DFT results

At the PBEsol level, Li substituting for Ag (site 4 of 4) in Sr2Ag5Al3 (C222) (1 in 15) shows a substitution energy of 0.1 eV.
At the r²SCAN level, a (100)-oriented surface of orthorhombic Hg4CdS2Se3 (#44) (8.5 Å thick film) shows an ionisation energy of 5.7 eV.
According to vdW-DF3-opt1, BaCaZn2Sn2 (Imm2) has a density of electronic states g(E) within roughly 0.4 eV on either side of the Fermi level of 0.319 states/eV per atom.
At the PBEsol level, an As_Ge center (site 2 of 3) in tetragonal Ni3CuY2Ge4 (#115) (1 in every 12 substituted) shows a density of electronic states g(E) within roughly 0.4 eV on either side of the Fermi level of 0.463 states/eV per atom.
According to r²SCAN+SOC, a Sn_Ti center in tetragonal Pd2Ti (#139) (1 in every 9 substituted) has a substitution energy of 0.5 eV.
According to r²SCAN, HfTiTe2 (P-62m) has a calculated E_gap of 0.0 eV.
At the OFR2 level, an Ag_Au center (12-fold site) in tetragonal BiAu5Mg (#123) (1 in every 20 substituted) (remark: doubtful: it includes the strain energy of another functional's geometry) shows a substitution energy of 0.2 eV.
According to r²SCAN, tetragonal AlZn3 (#139) has a lattice constant a of 3.893 Å and a unit cell dimension c of 7.845 Å.
According to vdW-DF-cx, tetragonal MgRb2Cl2Br2 (#139) has an electron effective mass of 0.37 mₑ.
According to r²SCAN+SOC, a (100)-oriented surface of tetragonal Ag3Zr4 (#139) (8.4 Å thick film) has a workfunction of 3.4 eV.
As measured, ZnSr2Ge2OS6 (P-421m) has a volume of 22.92 Å³/atom (293 K, diffraction). At the HSE06 level, tetragonal ZnSr2Ge2OS6 (#113) shows a volume per atom of 23 A^3/atom.
According to r²SCAN, a Ta_Ti center (site 5 of 5) in orthorhombic VTi7Si8 (#47) (1 in every 14 substituted) has a substitution energy of 0.7 eV.
At the PBEsol level, a (100)-oriented surface of orthorhombic Sc2S2Se (#71) (7.4 Å thick film) shows an ionisation energy of 5.1 eV.
At the PET-MAD-S 1.6 (machine-learned potential) level, a Cd_Ga center (4-fold site) in rhombohedral Ga5Ba6N (#167) (1 in every 10 substituted) shows a substitution energy of 0.7 eV.
At the PBEsol level, the (100) surface of Ca6Mg5Al (Immm) (8.2 Å film) shows a workfunction of 3.2 eV.
At the rVV10 level, orthorhombic Mo2WNbSe8 (#44) (remark: doubtful: the cell's symmetry or starting geometry may have kept it from a lower structure) shows a density of electronic states g(E) within roughly 0.4 eV on either side of the Fermi level of 0.315 states/eV per atom.
At the PET-MAD-S 1.6 (machine-learned potential) level, a (100)-oriented surface of tetragonal Y2Sb (#129) (6.6 Å thick film) shows a γ_surf of 1.0 J m⁻².
At the PBEsol level, a neutral Ga_As center (next to 2 Al, 1 Ga and 1 In) in monoclinic AlGaInAs3 (#5) (36-atom supercell) (remark: doubtful: the moment doesn't fit the electron count, so bands are partly filled on this k-mesh) shows a calculated highest occupied to lowest unoccupied eigenvalue gap of 0.000 eV.
According to r²SCAN+rVV10, a neutral N_i center in orthorhombic Fe3Mn5 (#65) (32-atom supercell) (remark: doubtful: the result may owe much to the strain of another method's geometry) has a density of electronic states g(E) within roughly 0.4 eV on either side of the Fermi level of 0.953 states/eV per atom, a DOS spin polarization near EF of -10.36 %, a total magnetization of the cell of 97.13 μ_B and a maximum site-projected spin moment of 3.380 μ_B.
At the HSE06 level, monoclinic ordered Al2Te2.5S0.5 (#8) shows an E_form of -0.7 eV atom⁻¹.
According to HSE06, a (11-20)-oriented surface of 3R-AlCuO2 (7.1 Å thick film) has a γ_surf of 1.4 J m⁻².
At the HSE06+D3(BJ) level, orthorhombic MoNbTa2Se8 (#44) shows a density of electronic states g(E) within roughly 0.4 eV on either side of the Fermi level of 0.458 states/eV per atom.
According to WC, a neutral V_Si center (site 4 of 6) in monoclinic ordered Sn0.1Ge0.3Si0.6 (#8) (30-atom supercell) has a calculated highest occupied to lowest unoccupied eigenvalue gap of 0.000 eV.
According to HSE06, a F_N center in delta-WN (25% F doping) has a density of electronic states g(E) within roughly 0.4 eV on either side of the Fermi level of 0.318 states/eV per atom.
According to PBEsol, the (110) surface of MgRuNiAl (F-43m) (4.2 Å film) has a calculated E_gap of 0.0 eV.
At the HSE06 level, cubic BiInAg (#216) shows a calculated E_gap of 0.0 eV.
According to HISS, a (110)-oriented surface of monoclinic Bi2Ir (#12) (7.8 Å thick film) (remark: doubtful: it includes the strain energy of another functional's geometry) has a γ_surf of 0.9 J m⁻².
At the TM level, W substituting for Zr (14-fold site) in Zr5Si3 (Fmmm) (1 in 20) (remark: doubtful: it includes the strain energy of another functional's geometry) shows a substitution energy of 0.5 eV.
At the SevenNet-0+D3(BJ) (machine-learned potential) level, SnGeO4 (Cmmm) shows a volume per atom of 11 A^3/atom.
According to r²SCAN, a neutral Ni_Mn center in tetragonal Ni3Pd3FeMn (#99) (vs. pure elements, 32 atoms/cell) has a formation enthalpy of 1.5 eV.
According to HSE06, an Ac_Ba center in orthorhombic Y2BaO4 (#63) (1 in every 4 substituted) has a substitution energy of 0.1 eV.
According to HSE06, orthorhombic Ca2Cs4Cl4IBr3 (#38) has a calculated E_gap of 5.5 eV.